Simulation summary

Compound  Space group  System  Method  Remark  Atomic volume [Å³/atom]  experiment
alpha-W  -  -  r2SCAN meta-GGA  -  16  volume 15.85 Å³/atom (diffraction)
BaMn2As2  I4/mmm  -  GGA-PBEsol  not the ground state  19  -
ordered Ta1.5Nb0.5O5  Pmm2  +1% equibiaxial strain in (100)  GGA-PBE  -  13  -
K2GdNb5O15  Cmmm  -  PBE+U  -  14  -
ordered In0.5GaAl0.5O3  Cm  +1% [010] uniaxial strain  GGA-PBEsol  -  11  -
RuNiSi2  P2_1  -  MACE-MPA-0+D3(BJ) (machine-learned potential)  -  12  -
rhombohedral perovskite BiAlO3  -  +2% equibiaxial strain in (0001)  GGA-PBE  -  12  -
GeF2  P212121  -  rev-vdW-DF2  -  16  volume 16.73 Å³/atom (diffraction)
Pb2ZrSnO6  I4mm  -  MACE-MPA-0 (machine-learned potential)  -  15  -
ScBiO2Te  I4mm  -3% equibiaxial strain in (110)  GGA-PBE  -  18  -
AuBiIn  F-43m  -  GGA-PBEsol  -  26  -
ordered In0.5Al0.5Sb  P-4m2  -0.75% equibiaxial strain in (001)  GGA-PBE  -  33  -